Calculated properties

| Compound | Space group | Functional | Remark | Result | experimental value |
|---|---|---|---|---|---|
| BeSiN2 | P41212 | HSE | - | calculated minimum direct energy gap 6.63 eV; ρ_calc 3.14 g/cm³; ΔE vs. competing phases 28 meV/atom | BeSiN2 (wurtzite, P63mc): density = 3.24 g/cm³ (X-ray density) |
| RbNdO₂ | R3̄m, #166 | HSE | 4f levels left out | calculated minimum direct energy gap 4.90 eV; calculated band gap with SOC 4.79 eV | - |
| HgCdZn₂Te₄ | I4̄, #82 | r2SCAN+rVV10 | - | calculated minimum direct energy gap 0.97 eV | - |
| CsThCuPo₃ | Pnma, #62 | HSE | - | calculated minimum direct energy gap 1.35 eV; calculated band gap with SOC 0.90 eV | - |
| Ca₁₅Mg₆Sb₄As₂S₁₂ | C2/m, #12 | HSE | - | calculated minimum direct energy gap 2.38 eV; calculated band gap with SOC 1.98 eV | - |
| HfZr2O6 | Pca21 | HSE | - | calculated minimum direct energy gap 5.64 eV | - |
| M-type lutetium tantalate | - | r²SCAN | - | calculated minimum direct energy gap 4.76 eV | - |
| As₂S₉ | I2₁3, #199 | rev-vdW-DF2 | - | calculated minimum direct energy gap 2.56 eV | - |
| wurtzite zinc sulfide | P6₃mc, #186 | HSE | - | calculated minimum direct energy gap 3.50 eV | band gap = 3.91 eV (2H, 2 K, gap at Gamma) |
| BiInF8 | C2 | HSE06+D3 | - | calculated minimum direct energy gap 3.60 eV; calculated band gap with SOC 3.62 eV; ρ_calc 5.23 g/cm³; ΔE vs. competing phases 41 meV/atom | - |
| Ba₃Ag(PF₆)₈ | Amm2, #38 | HSE06+D3 | - | calculated minimum direct energy gap 2.74 eV; ρ_calc 3.24 g/cm³; ΔE vs. competing phases 18 meV/atom | - |
| Lu₂O₂Te | Pnma, #62 | HSE | - | calculated minimum direct energy gap 3.20 eV; calculated band gap with SOC 2.63 eV | - |
| GaAl(BO₃)₂ | R3̄, #148 | HSE | - | calculated minimum direct energy gap 7.02 eV; calculated band gap with SOC 7.01 eV | - |
| WTeSe | Pnma, #62 | HSE | - | calculated minimum direct energy gap 1.50 eV; calculated band gap with SOC 1.17 eV | - |
| BeGeN₂ | P2₁, #4 | HSE | - | calculated minimum direct energy gap 5.04 eV; calculated band gap with SOC 5.04 eV; ρ_calc 4.99 g/cm³; ΔE vs. competing phases -150 meV/atom | BeGeN2 (Pmc21): band gap = 4.9 eV (powder, diffuse reflectance) |
| Re₂Se₃S | P1̄, #2 | HSE | - | calculated minimum direct energy gap 1.89 eV; calculated band gap with SOC 1.73 eV; ρ_calc 7.67 g/cm³; ΔE vs. competing phases -11 meV/atom | - |